{"compound": "MgY2Pd3", "space_group": "P4/mmm", "method": "r²SCAN", "atomic volume [Å3/atom]": 19.6}
{"compound": "C22H12S4", "space_group": "P-1", "system": "pressurized to 3 GPa", "method": "r²SCAN+D3(BJ)", "remark": "doubtful: the cell isn't fully relaxed", "atomic volume [Å3/atom]": 9.4, "observed": "C22H12S4 (P-1) at ambient pressure: volume 10.92 Å³/atom (93 K, diffraction)"}
{"compound": "LaInCaTe3", "space_group": "Cmcm", "method": "HSE06", "atomic volume [Å3/atom]": 40.4}
{"compound": "Sn5C2Si3", "space_group": "Imm2", "method": "PBEsol", "atomic volume [Å3/atom]": 22.6}
{"compound": "NaHg2GaS4", "space_group": "I-42m", "system": "+2.25% biaxial strain in the (001) plane", "method": "revTPSS", "atomic volume [Å3/atom]": 24.9}
{"compound": "Li4RhAg3", "space_group": "R-3m", "method": "mBEEF", "atomic volume [Å3/atom]": 14.0}
{"compound": "Cd2HgZnTe4", "space_group": "Cm", "method": "PET-MAD-S 1.6 (machine-learned potential)", "atomic volume [Å3/atom]": 33.5}
{"compound": "Cu4Zn2SiGeS8", "space_group": "C2", "system": "+3% uniaxial strain along [010]", "method": "HSE06", "atomic volume [Å3/atom]": 18.7}
{"compound": "SnCdTeSe", "space_group": "P4/mmm", "method": "CHGNet 0.3.0 (machine-learned potential)", "atomic volume [Å3/atom]": 29.0}
{"compound": "BaLaPt", "space_group": "P4/nmm", "method": "BLYP", "atomic volume [Å3/atom]": 36.1}
{"compound": "barium monosulfide", "space_group": "P63/mmc", "method": "OFR2", "atomic volume [Å3/atom]": 31.3, "observed": "BaS (Fm-3m): volume 32.58 Å³/atom (diffraction)"}
{"compound": "Au2MgGeS4", "space_group": "Pmn21", "method": "PET-OMat-S (machine-learned potential)", "atomic volume [Å3/atom]": 24.1}